1. hexagonal La2O2S (space group P-3m1), +1.2% biaxial strain in the (10-10) plane: DFT (PBEsol) direction-averaged hole mass mh (harmonic mean) 1.409 m_0, strain energy 2.780 meV/atom, ⟨σ∥⟩ (tension positive) 2.015 GPa
2. Hf₃VCN₃ (space group I4mm), +1% biaxial strain in the (001) plane: PET-OMat-S (machine-learned potential) mean atomic volume 11.5 Å^3/atom
3. Si2GeN4 (space group P21/m), +1.2% shear strain between [100] and [010]: GFN1-xTB (tight binding) calculated direct band gap 3.878 eV
4. CuGaCl₄ (space group Cmmm), at 6 GPa: PBEsol+D3 calculated band-gap energy 0.39 eV
5. ErCuNiSi₂ (space group I-4m2): DFT (PBE) formation energy from the elements -0.68 eV atom⁻¹
6. ordered Zr₀.₅Ti₀.₅O₂ (space group Cmmm): PET-OMAD-S (machine-learned potential) lowest zone-center optical phonon frequency (negative if imaginary) -178.0 cm⁻¹
7. VPd3Ni2SiGe2 (space group Pm), -1.2% biaxial strain in the (001) plane: DFT (PBEsol) magnetic moment 0.15 μ_B/atom
8. ordered Sn₀.₅Si₀.₅O₂ (space group P-42₁m), +0.75% biaxial strain in the (001) plane: DFT (PBE) lattice constant a 4.559 Å, length of lattice vector c 5.950 Å, ρ_calc 5.660 g/cm^3, average nearest-neighbor distance 1.847 Å, d_min(Si–first shell) 1.805 Å, largest Si–ligand distance in the first coordination shell 1.929 Å
9. ordered CdSn₀.₅Si₀.₅N₂ (space group Pc): WC direction-averaged hole mass mh (harmonic mean) 0.417 m_0
10. ordered Ba₀.₅Ca₀.₅TiO₃ (space group Fm-3m), -1.5% biaxial strain in the (111) plane: SevenNet-0 (machine-learned potential) mean atomic volume 12.2 Å^3/atom
11. Ni6GeSi (space group P4/mmm), +2% biaxial strain in the (001) plane, other dimensions held: DFT-LDA (remark: doubtful: the average over energy may be far from the value at the Fermi level itself, and can even change the other way) near-Fermi-level density of states (DOS, window half-width ≈ 0.2 eV) 0.482 states/eV per atom
12. Ba₂PbZr₃O₉ (space group P4/mmm), at 5 GPa: HSE06@PBE calculated direct band gap 4.878 eV
13. BeLa2As2Te (space group P-6m2): r2SCAN meta-GGA calculated direct band gap 1.865 eV
14. ordered GaP₀.₅As₀.₅ (space group Pmc2₁): HSE06@PBE calculated band-gap energy 1.63 eV [expt.: GaP0.5As0.5 (alloy, F-43m): band gap 2.05 eV]
15. InB₂P₃ (space group Fmm2): rev-vdW-DF2 mean atomic volume 18.7 Å^3/atom
16. Sc2BiFeO6 (space group Cm): DFT-LDA (remark: doubtful) direction-averaged hole mass mh (harmonic mean) 2.018 m_0
17. fcc Fe (space group Fm-3m): PW91 (remark: not the ground state) mean atomic volume 10.7 Å^3/atom [expt.: volume 11.89 Å³/atom (diffraction)]
18. Bi₂Sb₄Se₆Te₃, nanosheet, +2.4% biaxial strain in its plane: PBE+D3(BJ) valence band maximum below the vacuum level 5.69 eV
19. ordered In₀.₅Ga₀.₂₅Al₀.₂₅Sb (space group Pmm2): MACE-MPA-0 (machine-learned potential) Debye temperature ΘD from the average sound velocity 208.5 K
20. ZrTi₂ (space group I4/mmm): PET-OMat-S (machine-learned potential) mean atomic volume 19.2 Å^3/atom
21. TiVSi₂ (space group Pmm2), +2.4% biaxial strain in the (010) plane: TPSS near-Fermi-level density of states (DOS, window half-width ≈ 0.4 eV) 0.689 states/eV per atom
22. Cd₂AsCl (space group P3m1): DFT (PBE) lowest zone-center optical phonon frequency (negative if imaginary) 30.66 cm⁻¹
23. ordered CdS₀.₆Se₀.₄ (space group R3m), -0.75% uniaxial strain along [0001]: PBE+D4 direction-averaged hole mass mh (harmonic mean) 0.274 m_0, strain energy 0.303 meV/atom, tension-positive uniaxial stress -0.444 GPa
24. W3Mo (space group R-3m), +1.2% biaxial strain in the (11-20) plane: r2SCAN meta-GGA near-Fermi-level density of states (DOS, window half-width ≈ 0.2 eV) 0.435 states/eV per atom, average Fermi velocity 7.975 10⁵ m/s, strain energy 7.479 meV/atom, ⟨σ∥⟩ (tension positive) 6.228 GPa